First-principles data

MnRuAs in P-62m, hexagonal; PBE; magnetic moment per atom 1.33 Bohr magnetons per atom [experiment: saturation moment per atom = 1.3 μB (Fe2P type)]
CuMnF4 in I4/mcm, tetragonal; HSE06; magnetic moment per atom 0.67 Bohr magnetons per atom
ZnSn2Sb2 in P-3m1, trigonal; r2SCAN; magnetic moment per atom 0.00 Bohr magnetons per atom
LaIrH6 in R-3m, rhombohedral; r2SCAN; magnetic moment per atom 0.00 Bohr magnetons per atom
KPt2O4 in I4_1/a, tetragonal; r2SCAN (remark: the magnetic order is undecided); magnetic moment per atom 0.06 Bohr magnetons per atom
CsRb2LaF6 in R3, rhombohedral; r2SCAN; magnetic moment per atom 0.00 Bohr magnetons per atom
SrFe2OS2 in Pmmn; r2SCAN+rVV10; magnetic moment per atom 0.00 Bohr magnetons per atom
TiFe2Be in Fm-3m, cubic; r2SCAN; magnetic moment per atom 0.49 Bohr magnetons per atom
LiAlS2 in P41212; r2SCAN; magnetic moment per atom 0.00 Bohr magnetons per atom
NaAcSiSe4 in P2_1, monoclinic; r2SCAN+rVV10; magnetic moment per atom 0.00 Bohr magnetons per atom
Pd2HgSb2 in Pmmn, orthorhombic; r2SCAN+rVV10; magnetic moment per atom 0.00 Bohr magnetons per atom
SrEuCo4As4 in Cmmm; r2SCAN; magnetic moment per atom 1.01 Bohr magnetons per atom
CsBa3SnCl3 in Pm-3m, cubic; HSEsol; magnetic moment per atom 0.00 Bohr magnetons per atom
Na4VO4Cl in P-1, triclinic; PBE; magnetic moment per atom 0.00 Bohr magnetons per atom
Hf2Co3Ni3Si4 in P6/mmm; r2SCAN (remark: the magnetic order is undecided); magnetic moment per atom 0.02 Bohr magnetons per atom
YCo4In in F-43m, cubic; r2SCAN; magnetic moment per atom 1.08 Bohr magnetons per atom
NaCdP in P6_3/mmc, hexagonal; HSE06; magnetic moment per atom 0.00 Bohr magnetons per atom
PuCo2Si2 in I4/mmm; r2SCAN; magnetic moment per atom 0.00 Bohr magnetons per atom
Mo2H in P-3m1, trigonal; r2SCAN; magnetic moment per atom 0.00 Bohr magnetons per atom
GdRh2Be2 in P-3m1; PBE; magnetic moment per atom 0.00 Bohr magnetons per atom
cubic rubidium trichloromanganate; r2SCAN+U+rVV10; magnetic moment per atom 0.00 Bohr magnetons per atom
Ag2ZrS3 in P31m, trigonal; HSEsol; magnetic moment per atom 0.00 Bohr magnetons per atom
MgMnS2 in Imm2, orthorhombic; r2SCAN+rVV10; magnetic moment per atom 0.00 Bohr magnetons per atom
La3Ru8B6 in Fmmm, orthorhombic; r2SCAN; magnetic moment per atom 0.00 Bohr magnetons per atom
Tl2PdBr6 in Fm-3m, cubic; r2SCAN+rVV10; magnetic moment per atom 0.00 Bohr magnetons per atom
Cs3Au3Sb2 in I-43m, cubic; r2SCAN; magnetic moment per atom 0.00 Bohr magnetons per atom
Rb3MgH5 in I4/mcm, tetragonal; PBE; magnetic moment per atom 0.00 Bohr magnetons per atom
beryllium orthosilicate (Be2SiO4) in Imma, orthorhombic; r2SCAN; magnetic moment per atom 0.00 Bohr magnetons per atom
UCu2Ge2 in I4/mmm, tetragonal; PBE; magnetic moment per atom 0.53 Bohr magnetons per atom [experiment: saturation moment per atom = 0.348 μB (single crystal, 2 K, SQUID magnetometry)]
Ba2OTe in P4/nmm, tetragonal; PBE; magnetic moment per atom 0.00 Bohr magnetons per atom
CaPt(CN)2 in R-3m, rhombohedral; r2SCAN; magnetic moment per atom 0.00 Bohr magnetons per atom
AuPTe in P21; r2SCAN+rVV10; magnetic moment per atom 0.00 Bohr magnetons per atom